DFT results

[SCAN] La2Zr2O7 (Fd-3m), -0.8% uniaxial strain along [001]: average electron effective mass = 1.05 m0
[DFT-PBE] La2O3 (P6/mmm), started as P321 (remark: without LO-TO splitting): highest-frequency Γ mode without LO–TO splitting = 554 cm-1 [lab value: La2O3 (P-3m1): highest zone-centre phonon = 408 cm⁻¹ (single crystal, Raman spectroscopy)]
[DFT-PBE] Ba2TiTaO6 (P4/mmm), +2% biaxial strain in the (100) plane: N(E) within ~0.2 eV of EF = 0.258 states/eV per atom, elastic strain energy = 10.20 meV per atom, direction-averaged in-plane stress σip (positive for tension) = 5.915 GPa
[rigid-ion Morse (force field)] SnGeSi2O8 (Pmmm), +0.5% uniaxial strain along [010]: mean atomic volume = 9 Å³/atom
[DFT-PBE] SnGeSeTe (R3m), +3% uniaxial strain along [0001], other dimensions held: mean nearest-neighbor separation = 2.863 Å, minimum first-shell coordination distance d_min of Sn = 2.859 Å, distance from Sn to its farthest first-shell neighbor = 2.859 Å
[SCAN] Co5Pd (R32), -2% uniaxial strain along [1-100]: N(E) within ~0.2 eV of EF = 0.708 states/eV per atom, spin polarization ratio near the Fermi energy = -65.75 %, largest local spin magnetic moment μ_spin = 1.896 Bohr magnetons
[DFT-PBE] Mn2Al2PbGe (P4mm): magnetic moment per atom = 0.5 μB per atom
[optB86b-vdW] zinc selenogallate (ZnGa2Se4) (Ama2) (remark: doubtful: it includes the strain energy of another functional's geometry): heat of formation = -0.6 eV per atom
[DFT-PBEsol] Fe2Pt3AuNi2 (Pmm2): magnetic moment per atom = 1.1 μB per atom
[DFT (LDA)] In3AlGa2S3Se3 (Cm): mean atomic volume = 24 Å³/atom
[rigid-ion Morse (force field)] theta-aluminum(III) oxide, +3% biaxial strain in the (001) plane: lowest zone-center optical phonon frequency (negative if imaginary) = 182.0 cm-1
[HSE06@PBE] monoclinic gallium sesquiselenide: calculated electronic band gap = 2.0 eV [lab value: band gap = 1.98 eV (β, 300 K, electrical)]
[MACE-MPA-0 (machine-learned potential)] MnTiO3 (R3c): mean atomic volume = 11 Å³/atom [lab value: MnTiO3 (R-3): volume = 10.89 Å³/atom (diffraction)]
[DFT-PBEsol] GaAlAs2 (P3m1), P3m1 order with 50% unlike pairs: lattice parameter a = 4.011 Å, cell length c = 19.81 Å, mass density = 4.451 g/cc, mean nearest-neighbor separation = 2.460 Å
[GLLB-SC] strontium titanium trioxide (SrTiO3) (P4/mbm): calculated lowest direct bandgap = 4.000 eV [lab value: SrTiO3 (cubic perovskite, Pm-3m): smallest direct gap = 3.75 eV (Γ-Γ)]
[DFT-PBE] In6AlGaS8 (Amm2): mean atomic volume = 27 Å³/atom
[rVV10] ZrSn3S8 (P-3m1): lowest zone-center optical phonon frequency (negative if imaginary) = 19.84 cm-1
[DFT-PBEsol] Ag5CuSn2 (Pm), -0.5% uniaxial strain along [100]: lattice parameter a = 5.021 Å, unit-cell parameter b = 4.712 Å, cell length c = 5.908 Å, mass density = 9.982 g/cc, mean nearest-neighbor separation = 2.844 Å, minimum first-shell coordination distance d_min of Sn = 2.813 Å
[CHGNet 0.3.0 (machine-learned potential)] In3Ga3AlSb7 (R3m), -2% uniaxial strain along [0001]: mean atomic volume = 33 Å³/atom
[WC] K3BrI2 (P-3m1): directionally averaged hole effective mass (harmonic mean) = 1.148 m0
[MACE-MPA-0 (machine-learned potential)] Ta3SnO6 (P63/mcm): lowest zone-center optical phonon frequency (negative if imaginary) = -42.10 cm-1
[HSE06@PBE] BaSrHfZrO6 (P2/m), at 2 GPa: calculated electronic band gap = 5.2 eV
[r²SCAN+D3(BJ)] Sn2SSe3 (P-3m1), +1% biaxial strain in the (0001) plane: out-of-plane strain normal to (0001) = -0.856 %
[DFT-PBEsol] NiFe (Pmmn): lattice parameter a = 2.503 Å, unit-cell parameter b = 3.407 Å, cell length c = 5.074 Å, mass density = 8.791 g/cc, mean nearest-neighbor separation = 2.435 Å [lab value: NiFe (tetrataenite, P4/mmm): density = 8.28 g/cm³]